DFT results

rev-vdW-DF2 gives ScPS4 (P-1) an average volume per atom of 21.6 Å^3/atom.
r2SCAN predicts that RuCo6Ag3 (P3m1) has an average volume per atom of 13.1 Å^3/atom.
PET-MAD-S 1.6 (machine-learned potential) gives Ba2Ag4CuGe3 (P-4m2) an average volume per atom of 22.7 Å^3/atom.
PBEsol gives YGaN2 (C2/m) an average volume per atom of 12.2 Å^3/atom.
HSE12s gives CoIn2 (Fddd) an average volume per atom of 17.8 Å^3/atom. In experiments on it, the volume is 18.46 Å³/atom (diffraction).
PBEsol predicts that MgCd2ZnTe4 (Pmm2) has an average volume per atom of 32.3 Å^3/atom.
r2SCAN predicts that V3Ru2 (P4/mmm) (-2% biaxial strain in the (110) plane) has an average volume per atom of 13.0 Å^3/atom.
PBEsol gives Pd8Mn (I4/mmm) (FM state) an average volume per atom of 14.4 Å^3/atom.
PET-OMat-S (machine-learned potential) gives CsRb2MnO4 (I-42m) (at 1.5 GPa) an average volume per atom of 21.5 Å^3/atom.
rev-vdW-DF2 gives As4Te3 (R-3m) an average volume per atom of 26.0 Å^3/atom.
SevenNet-l3i5 (machine-learned potential) gives Al2Ga2S5Se (C2) (+1.5% biaxial strain parallel to (001)) an average volume per atom of 19.1 Å^3/atom.
SevenNet-0 (machine-learned potential) predicts that Ag7Cu (Fm-3m) has an average volume per atom of 17.4 Å^3/atom.
rVV10 gives HfPoSe4 (P2/m) an average volume per atom of 28.3 Å^3/atom.
SevenNet-l3i5 (machine-learned potential) predicts that α-NiMoO4 (C2/m) (+0.8% biaxial strain in the (100) plane) has an average volume per atom of 12.9 Å^3/atom.
PBEsol gives Sn4S3Te (Amm2) (-0.8% biaxial strain parallel to (100)) an average volume per atom of 25.4 Å^3/atom.
r2SCAN gives TaCo2Al3 (P4/mmm) an average volume per atom of 13.0 Å^3/atom.